First-principles data

Co13Ti3 (P-6m2) by DFT (r2SCAN) (remark: doubtful) -> net magnetic moment μ 1.03 μB/atom
Ca3GdNP2 (Immm) by PBEsol+SOC -> net magnetic moment μ 0.99 μB/atom
Al2U (Fd-3m), uniaxial [001] strain of +2.4% by BEEF-vdW -> net magnetic moment μ 0.98 μB/atom
C2Cr2Hf3N3 (I4mm) by DFT (r2SCAN) -> net magnetic moment μ 0.57 μB/atom
FeO4Zn3 (Amm2), parallel spins by PBEsol+U -> net magnetic moment μ 0.50 μB/atom
Mn3Ga (Fm-3m) by DFT (r2SCAN) (remark: not the ground state) -> net magnetic moment μ 2.73 μB/atom; vs experiment: Mn3Ga (cubic D0_3, Fm-3m): saturation moment per atom = 0.133 μB (film, 300 K, on V-buffered MgO, possible atomic disorder)
Ba2CrNbO6 (Fm-3m), under uniaxial strain of +1.6% in the [111] direction, other dimensions fixed by hybrid DFT (HSE06) (remark: not the ground state) -> net magnetic moment μ 0.30 μB/atom
PbMn4Se2Te3 (I-4m2) by hybrid DFT (HSE06) -> net magnetic moment μ 2.00 μB/atom
AlFeRu2 (Fm-3m), spin arrangement: tetrahedral by DFT (r2SCAN) -> net magnetic moment μ 0.00 μB/atom
CoCuNi (P3m1), at a pressure of 12 GPa by DFT-PBEsol -> net magnetic moment μ 0.67 μB/atom
Mg2VO3 (C2/m) by AM05 -> net magnetic moment μ 0.00 μB/atom
CaCoNiPb2 (P42/mmc) by DFT-PBEsol -> net magnetic moment μ 0.22 μB/atom
CoMo8 (I4/mmm) by DFT-PBEsol (remark: doubtful: two programs disagree under PBEsol) -> net magnetic moment μ 0.26 μB/atom
Ca2O4V (I4/mmm) by DFT-PBEsol -> net magnetic moment μ 0.11 μB/atom
CoNi7Si2 (I4/mmm) by MS0 (remark: not the ground state) -> net magnetic moment μ 0.39 μB/atom
CrCu2GeSe4 (I-42m), +1.5% biaxial strain parallel to (001) by DFT (r2SCAN) -> net magnetic moment μ 0.50 μB/atom
Ba2IrNiO6 (Fm-3m) by DFT (LDA) -> net magnetic moment μ 0.45 μB/atom
O4RuTa (P2/c) by DFT-PBEsol -> net magnetic moment μ 0.16 μB/atom
AsTeU (P4/nmm) by AM05 -> net magnetic moment μ 0.73 μB/atom; vs experiment: AsTeU (I4/mmm): saturation moment per atom = 0.43 μB (magnetization)
CoPd5Pt2 (I4/mmm), alternating spin-up and spin-down (001) planes by PBEsol+SOC -> net magnetic moment μ 0.00 μB/atom
FeGaPt2 (I4/mmm) by PBEsol+SOC -> net magnetic moment μ 0.82 μB/atom
C2GeSnV2 (I-4m2) by hybrid DFT (HSE06) -> net magnetic moment μ 0.62 μB/atom
N2SeU2 (P-3m1) by HSE03 -> net magnetic moment μ 0.80 μB/atom
CaIrO3-type Fe2O3, +2.4% (010) biaxial strain, out-of-plane dimension fixed by DFT-PBEsol -> net magnetic moment μ 1.20 μB/atom; vs experiment: unstrained Fe2O3 (γ, Fd-3m): saturation moment per atom = 0.46 μB (extrapolated to 0 K)
CoMn (P4/mmm), on the lattice of IrMn by DFT (LDA) -> net magnetic moment μ 0.00 μB/atom
AuCu3-type Al3U by DFT-PBEsol (remark: not the ground state) -> net magnetic moment μ 0.56 μB/atom
CsPrS2 (R-3m), at a pressure of 1 GPa by PBEsol+SOC -> net magnetic moment μ 0.49 μB/atom
Fe5Sc (P6/mmm), [1-100], [11-20] shear strain component = +1.5% by DFT-PBEsol -> net magnetic moment μ 1.42 μB/atom
MnB2 (P6/mmm) by DFT-PBEsol -> net magnetic moment μ 0.00 μB/atom; vs experiment: saturation moment per atom = 0.19 μB (per Mn atom, corrected for Mn3B4 impurity)
ReFeCoGe (F-43m) by DFT (r2SCAN) -> net magnetic moment μ 0.98 μB/atom
Co2NbPb (Fm-3m) by SCAN -> net magnetic moment μ 0.75 μB/atom
Pt2Se3Te3V (P31m) by rev-vdW-DF2 -> net magnetic moment μ 0.14 μB/atom